DFT results

HSE06 predicts that a (110)-oriented surface of MgIr2In in Fm-3m, No. 225 (film thickness 4.5 Å) has a calculated bandgap of 0.0 eV.

HSE06 predicts that an Ag-on-vanadium substitution in zircon-type LuVO4 (25% Ag-doped) has a calculated largest spacing between adjacent energy levels near the Fermi level of 2.794 eV and a calculated HOMO-LUMO energy gap ΔE_HL of 1.432 eV. As measured, undoped LuVO4 (I41/amd) has a band gap of 3.87 eV (luminescence excitation spectra).

r2SCAN gives the (100) surface of CePdAl3 in I4mm (10.6 Å film) a mean NN distance of 2.605 Å, a slab thickness between the outermost nuclei of 8.774 Å and a smallest interatomic separation of 2.403 Å.

HSE06 gives CdSbSe2I in C2/m, No. 12 a formation energy per atom of -0.5 eV per atom.

r2SCAN predicts that Hf2Ta5C7 in R-3m, No. 166 has a formation energy per atom of -0.9 eV per atom.

r2SCAN+D3(BJ) gives a sheet of Hf2VS6 in R-3 (1 layer) a cleavage energy E_cl of 0.4 J/m2.

HSEsol gives a neutral Sr vacancy in SrInSn4 in Immm, No. 71 (simulation box of 24 atoms) a N(E) within ~0.4 eV of E_F of 0.395 states/eV per atom.

PBEsol gives the (010) surface of Ca2AlSi in Amm2 (15.5 Å film) a workfunction of 3.4 eV.

r2SCAN gives a N-on-O substitution (site 4 of 4) in YScTa2O8 in C2, No. 5 (site fraction 1/16) a total spin magnetic moment of the cell of 1 μB and a maximum atom-resolved spin moment of 0.537 μB.

r2SCAN predicts that neutral H at an interstitial site in Ni in R-3m, No. 166 (simulation box of 27 atoms) has a N(E) within ~0.4 eV of E_F of 1.159 states/eV per atom, a spin polarization near E_F of -72.99 % and a maximum atom-resolved spin moment of 0.794 μB.

HSE06 predicts that a (11-20)-oriented surface of CaPdZnGa in R3m, No. 160 (film thickness 6.5 Å) has a calculated bandgap of 0.0 eV.

HSE06 predicts that Co7Ag5Cu2 in P3m1 has a N(E) within ~0.4 eV of E_F of 0.249 states/eV per atom, a spin polarization near E_F of -9.47 % and a maximum atom-resolved spin moment of 2.303 μB.

r2SCAN gives a (110)-oriented surface of AgCu9 in Pmmm, No. 47 (film thickness 6.3 Å) (remark: doubtful) a workfunction of 4.8 eV.

PBEsol gives a neutral Al vacancy (5-fold site) in La2Pd4InAl3 in C222, No. 21 (simulation box of 30 atoms) a N(E) within ~0.4 eV of E_F of 0.642 states/eV per atom.

rVV10 predicts that SnPt2O6 in C2/m, No. 12 has a calculated bandgap of 1.4 eV.

WC gives a neutral Rb interstitial in Rb2PtBr2I4 in I4/mmm (36-atom cell, from the pure elements) (remark: doubtful: it includes the strain energy of another functional's geometry) an E_f of -1.2 eV.

HSE06 predicts that a (100)-oriented surface of Ba2CdSb2 in Cmc21, No. 36 (film thickness 4.9 Å) has a calculated minimum direct band gap of 1.649 eV.

HSE06 predicts that the (001) surface of Ni2PtF8 in C2/m (8.3 Å film) (remark: not the ground state) has a maximum atom-resolved spin moment of 1.785 μB.

r2SCAN predicts that a (10-10)-oriented slab of Rb2NaRhBr6 (slab thickness of about 13 Å, indexed in the ordered cell, Rb atoms nearest the surface replaced with K) has an EA of 3.9 eV.

HSE06 gives a neutral H interstitial in Sc8C3N in R-3m (48-atom cell, from the pure elements) (remark: doubtful: it includes the strain energy of another functional's geometry) an E_f of -0.9 eV.

HSE06 gives a neutral Zr vacancy (site 3 of 3) in YZr5N6 in C2/m (36-atom cell) a N(E) within ~0.4 eV of E_F of 0.201 states/eV per atom.

LDA gives a sheet of Ag2BrCl3 in Pm (5 layers) a N(E) within ~0.2 eV of E_F of 0.767 states/eV per atom.

PET-MAD-S 1.6 (machine-learned potential) gives Mg2GaGe in P21/m (remark: without LO-TO splitting) a top zone-centre optical mode of 287 cm⁻¹.

r2SCAN+SOC predicts that PtAu4 in I4/m, No. 87 has a N(E) within ~0.2 eV of E_F of 0.340 states/eV per atom.

PBEsol predicts that a W-on-Zr substitution (15-fold site) in Zr3Pd2Zn7 in C2/m, No. 12 (site fraction 1/9) has a N(E) within ~0.4 eV of E_F of 0.754 states/eV per atom.

LDA gives Ni2AlP in P21/c, No. 14 a N(E) within ~0.4 eV of E_F of 0.329 states/eV per atom.

PBEsol gives ZrMnPt2 in I-4m2, No. 119 a mean atomic volume of 16 A^3/atom.

AM05 gives a (010)-oriented surface of TiNbMoCo in Imm2, No. 44 (film thickness 4.3 Å) (remark: doubtful: it includes the strain energy of another functional's geometry) a specific surface energy of 2.3 J/m2.

PBEsol gives a (010)-oriented surface of monoclinic CeNbO4 (film thickness 16.8 Å) a magnetic moment of 0.2 μB per atom.

PBEsol gives neutral Ni on the Pt site (4-fold site) in La2Pt3NiGa4 in P-4m2, No. 115 (simulation box of 30 atoms) a N(E) within ~0.4 eV of E_F of 0.690 states/eV per atom.

r2SCAN gives a Co-on-Zn substitution (site 2 of 3) in Ba2Zn4In3Sn in C222, No. 21 (site fraction 1/12) (remark: doubtful) a ΔE_sub of 1.1 eV.

HSE06 gives a (0001)-oriented surface of Co3Ga2Al2 in R-3m, No. 166 (film thickness 19.2 Å) (remark: doubtful: it includes the strain energy of another functional's geometry) a specific surface energy of 1.5 J/m2.